DFT results

| compound | space group | case | method | remark | result | observed |
|---|---|---|---|---|---|---|
| tetragonal titanium niobium nitride (TiNbN2) | P4/mmm, #123 | +2% uniaxial strain along [100] | r2SCAN meta-GGA | - | volume 10 Å³ per atom | - |
| trigonal gallium aluminum nitride (GaAlN2) | P3m1, #156 | - | GW (G₀W₀@LDA) | - | calculated smallest direct gap 4.360 eV | - |
| MgI2 | - | sheet, -1.6% uniaxial strain in its plane, at right angles to a shortest lattice vector | GGA-PBEsol | - | energy relative to the unstrained cell 1.206 meV/atom; uniaxial stress, positive in tension -0.478 N/m | - |
| cubic perovskite LiNbO3 | - | - | GGA-PBEsol | - | volume 12 Å³ per atom | LiNbO3 (R3c): volume 10.62 Å³/atom (293 K, diffraction) |
| cubic chromium carbide (CrC) | Fm-3m, #225 | - | GGA-PBE | - | density of states within about 0.2 eV of the Fermi level 0.976 states/eV per atom; mean Fermi velocity 2.525 10⁵ m/s; spin polarisation near the Fermi level 53.49 %; shear modulus (Hill average) 111.5 GPa; Young's modulus (Hill average) 289.7 GPa; elastic constant C11 476.3 GPa | - |
| orthorhombic yttrium lead tantalum oxide (YPb2TaO6) | Pmm2, #25 | - | GGA-PBE | - | electron effective mass 0.41 electron masses | - |
| orthorhombic silver lithium sulfide (AgLiS) | Cmcm, #63 | -1% biaxial strain in the (010) plane | DFT-LDA | - | lattice constant a 4.462 Å; lattice constant b 6.453 Å; lattice constant c 7.037 Å; density 4.816 g/cm³; mean distance to the nearest neighbour 2.368 Å; shortest distance from Li to its first shell of neighbours 2.378 Å | - |
| Sn3STe2 | P3m1 | P3m1 order with 17% unlike pairs | DFT-LDA | - | volume 28 Å³ per atom | - |
| rhombohedral NaLiClI | R3m, #160 | at 2 GPa | GGA-PBE | - | calculated smallest direct gap 3.384 eV | - |
| PNbSb2O10 | Pm | - | SevenNet-l3i5 (machine-learned potential) | without LO-TO splitting | highest zone-center phonon 954 cm⁻¹ | - |
| hexagonal WC | - | at 4 GPa | GGA-PBE | - | density of states within about 0.2 eV of the Fermi level 0.143 states/eV per atom; Drude plasma energy (mean over directions) 3.176 eV; Drude plasma energy (in the basal plane) 3.197 eV; Drude plasma energy (along c) 3.134 eV; resistivity times mean free path, ρλ (mean over directions) 26.28 10⁻¹⁶ Ω m²; resistivity times mean free path, ρλ (in the basal plane) 25.00 10⁻¹⁶ Ω m² | - |
| Ba2PCl | R-3m | -1.5% biaxial strain in the (10-10) plane | GGA-PBEsol | - | strain normal to the (10-10) plane 1.095 % | - |